Calculated properties

We ran PBEsol on the Mo-Ir compound MoIr (Pm-3m, No. 221) and found that its volume is 15 Å³ per atom. Experiment gives MoIr (Pmma) a volume of 14.64 Å³/atom (diffraction).
When the rubidium telluride RbTe (Pbam, No. 55) is calculated with HSE06, the volume is 41 Å³ per atom.
We ran PBEsol on the Mn-Ru-Zn compound MnRu2Zn (Fm-3m, No. 225) (remark: not the ground state) and found that its volume is 13 Å³ per atom.
We ran r2SCAN+rVV10 on the molybdenum titanium selenide MoTiSe4 (C2/m, No. 12) and found that its volume is 21 Å³ per atom.
We ran HSE06 on the Ba-Zn-Pb-Ga compound BaZnPbGa2 (Imm2, No. 44) and found that its volume is 25 Å³ per atom.
When LiNbRhAl (F-43m) is calculated with r2SCAN0, the volume is 14 Å³ per atom.
When Ti2Mn2VFeAl2 (P-4m2, No. 115) is calculated with r²SCAN (remark: doubtful), the volume is 14 Å³ per atom.
We ran r2SCAN+D3(BJ) on Ba2N (dibarium nitride) (R-3m, No. 166) and found that its volume is 35 Å³ per atom. In experiments on Ba2N (R-3m), the volume is 35.03 Å³/atom (293 K, diffraction).
We ran PBEsol on the rubidium lithium chromium iodide Rb2LiCrI6 (P-3m1, No. 164) (biaxially strained by -0.75% in the (0001) plane) and found that its volume is 36 Å³ per atom.
When the francium titanium hydride Fr2TiH6 (P-3m1, No. 164) is calculated with r²SCAN, the volume is 20 Å³ per atom.
We ran PBEsol on Ir12Co2Ni (I4/m) and found that its volume is 13 Å³ per atom.
When the Pt-Ni-Cu compound Pt2NiCu3 (C2/m, No. 12) is calculated with EAM (force field), the volume is 12 Å³ per atom.
We ran PBEsol on the Fe-Pd-Ni compound FePdNi6 (P4/mmm, No. 123) and found that its volume is 11 Å³ per atom.
We ran PET-MAD-S 1.6 (machine-learned potential) on the hafnium titanium nitride HfTi3N2 (P4mm, No. 99) ([001] axis strained uniaxially by +0.75%) and found that its volume is 13 Å³ per atom.
We ran r²SCAN on the aluminum cobalt nickel carbide AlCoNi2C (P4/mmm, No. 123) and found that its volume is 10 Å³ per atom.
We ran r2SCAN+D3(BJ) on C10H16N2S2 (P-1) (at 1 GPa) and found that its volume is 9 Å³ per atom.
We ran rVV10 on Ga2B4N5Sb (P3m1, No. 156) and found that its volume is 11 Å³ per atom.
We ran PBEsol on BaVAs2O8 (C2/m) (-0.5% biaxial strain in the (001) plane) and found that its volume is 14 Å³ per atom. Measurements on unstrained BaVAs2O8 (P21/c) find a volume of 13.99 Å³/atom (diffraction).
We ran SevenNet-l3i5 (machine-learned potential) on Cr2B3 (Cmcm) and found that its volume is 8 Å³ per atom. In experiments on it, the volume is 8.10 Å³/atom (diffraction).
We ran PBEsol on W4ReMo3Sn4 (Amm2) (-0.75% biaxial strain in the (100) plane) and found that its volume is 18 Å³ per atom.
When Cd2Mg3S3Se2 (Imm2) (+0.8% biaxial strain in the (010) plane) is calculated with PET-MAD-S 1.6+D3(BJ) (machine-learned potential), the volume is 25 Å³ per atom.
When Lu3CAs (Cmcm, No. 63) is calculated with PET-OMat-S (machine-learned potential), the volume is 20 Å³ per atom.
We ran r²SCAN on the Co-Cd-In compound Co4CdIn3 (P4/mmm, No. 123) and found that its volume is 15 Å³ per atom.
When Ba2Rh2Zn (R-3m) is calculated with r²SCAN, the volume is 33 Å³ per atom.
We ran PBEsol on Si5Ge3C2 (Cm, No. 8) (pressurized to 6 GPa) and found that its volume is 16 Å³ per atom.
We ran MACE-MPA-0 (machine-learned potential) on the Ta-Mn-Co compound Ta5Mn4Co (P4/mmm, No. 123) and found that its volume is 14 Å³ per atom.
We ran r²SCAN on the Fe-Co-Pt compound Fe9Co2Pt (P4/mmm, No. 123) and found that its volume is 12 Å³ per atom.
We ran r²SCAN on orthorhombic MnCoSi (Pnma, No. 62) ([010] axis strained uniaxially by -2%) and found that its volume is 12 Å³ per atom. When unstrained MnCoSi (Pnma) is measured, the volume is 12.27 Å³/atom (diffraction).
We ran LDA on Y2Ge2O7 (yttrium digermanate) (C2/c, No. 15) and found that its volume is 13 Å³ per atom. Experiment gives Y2Ge2O7 (P41212) a volume of 13.02 Å³/atom (diffraction).
We ran PBEsol on the Mn-Al compound Mn8Al (I4/mmm, No. 139) and found that its volume is 11 Å³ per atom.
When Co2Si (dicobalt silicide) (P-62m, No. 189) is calculated with MACE-MPA-0 (machine-learned potential), the volume is 11 Å³ per atom. Experiment gives Co2Si (Pnma) a volume of 10.89 Å³/atom (diffraction).
When CsTlCl3 (cesium thallium trichloride) (Pm-3m, No. 221) is calculated with r²SCAN, the volume is 33 Å³ per atom.